Q: What does LMBJ give for SrBa$_{3}$S$_{4}$ in P4/mmm, no. 123?
A: The computed smallest direct gap is 3.366 eV.

Task: estimate the HSE12s result for CuHg2BS4 in I-4 (+1.5% uniaxial strain along [100], other dimensions held).
Answer: computed smallest direct gap 1.318 eV

Task: estimate the HSE06 result for LaSeF in P4/nmm (on the lattice of YSeF).
Answer: computed smallest direct gap 1.282 eV
Measurements on unstrained LaSeF (P4/nmm) find a band gap of 2.3 eV (powder, diffuse reflectance).

Q: What does HSE06 give for CsRbHOBr in Cm, no. 8 (remark: doubtful: the cells may differ in a second way, such as a distortion that only some of them made, so their differences needn't come from the stated change)?
A: The computed smallest direct gap is 4.745 eV.

Task: estimate the HSE06 result for Cu$_{2}$InGaS$_{4}$ in I$\bar{4}$, no. 82.
Answer: computed smallest direct gap 1.742 eV

Task: estimate the LC-ωPBE result for Cd$_{2}$Hg$_{2}$ZnSe$_{5}$ in Cm, no. 8 (+0.75% biaxial strain in the (001) plane).
Answer: computed smallest direct gap 5.359 eV, E$_{strained}$ − E$_{unstrained}$ 0.698 meV per atom and average in-plane stress (tensile positive) 0.564 GPa

Q: What does HSE06 give for Ge$_{8}$S$_{3}$SeTe$_{4}$ in R$\bar{3}$m, no. 166?
A: The computed smallest direct gap is 0.498 eV and the hole effective mass m$_{h}$* harmonically averaged over directions is 0.045 m_e.

Task: estimate the HSE06 result for MgBe2SeS2 in Cc (-2.4% uniaxial strain along [001]).
Answer: computed smallest direct gap 3.893 eV, E$_{strained}$ − E$_{unstrained}$ 3.365 meV per atom and uniaxial stress σ (positive in tension) -2.506 GPa

Task: estimate the mBEEF result for HgPbSe2 in P-4m2 (+3% biaxial strain in the (110) plane, other dimensions held).
Answer: computed smallest direct gap 0.926 eV

Q: What does HSE06 give for SnSi$_{7}$ in Pmm2, no. 25?
A: The computed smallest direct gap is 0.962 eV.

Q: What does HSE06 give for HfTiSi$_{4}$C$_{6}$ in Cm, no. 8?
A: The computed smallest direct gap is 1.513 eV and the hole effective mass m$_{h}$* harmonically averaged over directions is 1.062 m_e.

Task: estimate the PBEsol result for Sr2Ca2SbBiO in I4mm (+2% uniaxial strain along [001], other dimensions held).
Answer: computed smallest direct gap 0.825 eV